Computed values

1. Ga₂CrTi₃C₂ in P3m1, #156: DFT-r2SCAN volume 13 Å³ per atom
2. PbPuB₂O₆ in R-3, #148: DFT-r2SCAN mean electron effective mass 31.00 electron masses
3. Sn₂Ni₂NbSc in R3m, #160: DFT-r2SCAN bulk modulus 129 GPa
4. α-gallium orthophosphate in P3₁21, #152: r2SCAN shifted to the HSE06 gap refractive index at long wavelengths 1.59, electronic permittivity 2.53, refractive index at 589 nm 1.60, birefringence at long wavelengths 0.011, birefringence at 589 nm 0.012, Abbe number 76 [expt.: refractive index 1.603 (quartz type, at 589 nm), electronic permittivity 2.57 (optical)]
5. FeCs₃O₄ in Imm2, #44: r2SCAN+U net magnetic moment 0.0 μB per atom
6. GaRuCr in I4mm, #107: DFT-r2SCAN mean Bader basin volume (Cr) 10.8 Å³, mean Bader basin volume (Ru) 17.1 Å³, mean Bader basin volume (Ga) 12.8 Å³
7. Sn₂PaRb₃S₆ in C2/m, #12: r2SCAN+rVV10 nearest neighbours (Pa–S) 2.67 Å, nearest neighbours (Sn–S) 2.90 Å, nearest neighbours (Rb–S) 3.27 Å
8. In₃Ir₂Ti₃ in P-62m, #189: DFT-r2SCAN (remark: metallic, and in good metals electrons carry most of the heat) bulk over shear modulus 2.01, longitudinal sound speed 4.93 km/s, transverse sound speed 2.69 km/s, mean sound speed 3.00 km/s, Debye temperature 343 K, minimum lattice thermal conductivity 0.85 W/(m K)
9. NiCuNaF₆ in P-31c, #163: r2SCAN+U mean Bader basin volume (Na) 8.3 Å³, mean Bader basin volume (Cu) 7.0 Å³, mean Bader basin volume (Ni) 8.8 Å³, mean Bader basin volume (F) 14.3 Å³
10. NaAg2PO4 in I-42m: DFT-r2SCAN r2SCAN gap without the coupling 0.76 eV
11. SrAt2·2H2O in C2/c: DFT-r2SCAN hole mass (along c) 0.28 m_e, hole mass (along b) 1.9 m_e, hole mass (normal to the bc plane) 11 m_e
12. Tl₅At₂Br₃ in C2/m, #12: r2SCAN+rVV10 field gradient Vzz (At) -4.78 ×10²¹ V/m², field gradient's asymmetry (At) 0.16
13. NiCaCN in P4/nmm, #129: DFT-r2SCAN volume 11 Å³ per atom
14. NbBi₂O₅F in Pca2₁, #29: DFT-r2SCAN electron density of states mass 1.5 m_e, effective density of conduction states at 300 K 4.8e+19 per cm³, distance to the next conduction band 0.00 eV, hole mass 2.8 m_e, hole density of states mass 3.4 m_e, effective density of valence states at 300 K 1.6e+20 per cm³
15. CuPd₂Ni₃ in C2/m, #12: DFT-r2SCAN electrons per atom (filled shells, Ni 3d) 8.8, band centre from the Fermi level (filled shells, Ni 3d) -2.15 eV, electrons per atom (filled shells, Pd 4d) 9.4, band centre from the Fermi level (filled shells, Pd 4d) -2.98 eV, electrons per atom (filled shells, Cu 3d) 9.7, band centre from the Fermi level (filled shells, Cu 3d) -2.53 eV
16. NiMg₂SbO₆ in P2₁/m, #11: r2SCAN+U electron mass (along b) 0.71 m_e, electron mass (at 15° from [101]) 1.3 m_e, electron mass (at 16° from [10−1]) 6.4 m_e
17. Np₃CeO₈ in Cmmm, #65: r2SCAN+U formation energy -3.7 eV per atom
18. C₈H₅FeNO₂S in P-1, #2: r2SCAN+rVV10 electrons per atom (filled shells, C 2p) 2.6, band centre from the valence band top (filled shells, C 2p) -5.15 eV, electrons per atom (filled shells, O 2p) 4.4, band centre from the valence band top (filled shells, O 2p) -6.41 eV, electrons per atom (filled shells, S 3p) 4.2, band centre from the valence band top (filled shells, S 3p) -2.74 eV
19. FrSr(BH4)3 in P21212: r2SCAN + spin-orbit coupling valence spin splitting 8 meV, valence spin splitting coefficient α 0.09 eV Å, conduction spin splitting 1 meV
20. TlKF₄ in P3₁, #144: DFT-HSE06 computed least direct gap 4.40 eV, computed band gap with spin-orbit coupling 4.34 eV, computed least direct gap with spin-orbit coupling 4.38 eV
21. MnNiRuGe in F-43m: DFT-r2SCAN volume 13 Å³ per atom
22. Pr₃WO₉B in P6₃, #173: DFT-r2SCAN electron density of states mass 3.5 m_e, effective density of conduction states at 300 K 1.7e+20 per cm³, distance to the next conduction band 0.14 eV, hole mass 5.3 m_e, hole density of states mass 12 m_e, effective density of valence states at 300 K 1e+21 per cm³
23. GaZn₂AuSr in Imm2, #44: DFT-r2SCAN states at Fermi level with spin-orbit coupling 0.48 per eV per atom
24. WTbN₃ in P2₁/m, #11: DFT-r2SCAN (remark: 4f levels left out) computed band gap 2.0 eV
25. Li₃Cs₂I₅ in C2/m, #12: r2SCAN+rVV10 mean Bader charge (Cs) 0.82 e, mean Bader charge (Li) 0.90 e, mean Bader charge (I) -0.87 e
26. Y7SbAs5 in Cmcm: r2SCAN+rVV10 field gradient Vzz (Sb) -10.3 ×10²¹ V/m², field gradient's asymmetry (Sb) 0.96, quadrupole coupling size (Sb) 135 MHz, highest NQR line (Sb) 36.0 MHz
27. Zn₆Cu₆La in Immm, #71: DFT-r2SCAN states at the Fermi level per eV per atom of its element (La 5d) 1.58, states at the Fermi level per eV per atom of its element (La 4f) 0.075, states at the Fermi level per eV per atom of its element (Cu 3d) 0.11, states at the Fermi level per eV per atom of its element (Zn 3d) 0.009
28. UNaICl₄ in C2/m, #12: r2SCAN+U sizes of spin moments (with spin-orbit coupling, U) 1.77 μB, net spin moment (with spin-orbit coupling) 1.91 μB per formula unit
29. Mn₅CrTa₆ in Cmmm, #65: DFT-r2SCAN nearest neighbours (Ta–Mn) 2.63 Å, nearest neighbours (Ta–Cr) 2.64 Å
30. HfSrSi₂O₇ in P2₁/c, #14: DFT-r2SCAN electrons per atom (filled shells, Hf 5d) 1.7, band centre from the valence band top (filled shells, Hf 5d) -3.27 eV, electrons per atom (filled shells, Si 3p) 0.9, band centre from the valence band top (filled shells, Si 3p) -3.99 eV, electrons per atom (filled shells, O 2p) 5.1, band centre from the valence band top (filled shells, O 2p) -2.35 eV
31. Pt₂Ni₂GeSi in P4mm, #99: DFT-r2SCAN mean interband ε2 from 800 to 2500 nm 30
32. Al₂Ga₅Zn₂ in P-1, #2: DFT-r2SCAN elastic constant (C45) 2.2 GPa, elastic constant (C46) -4.3 GPa, elastic constant (C56) 1.3 GPa